DFT results

cesium manganese tribromide (space group P6_3/mmc, no. 194), -2% (0001) biaxial strain / PBEsol+U (remark: not the ground state) / V/N: 31.2 Å3/atom [expt.: unstrained CsMnBr3 (P63/mmc): volume = 32.76 Å³/atom (diffraction)]
stannite Cu2CdSnS4 (space group I-42m), -0.5% uniaxial strain along [100] / MS0 / energy relative to the unstrained structure: 0.139 meV per atom / uniaxial stress (tension positive): -0.239 GPa
C15 Pt2Ca / BLYP (remark: without LO-TO splitting) / top zone-centre optical mode: 194 cm⁻¹
MnZrSrBaO6 (space group F-43m, no. 216), magnetic configuration: parallel / LDA / net magnetic moment μ: 0.30 μB/atom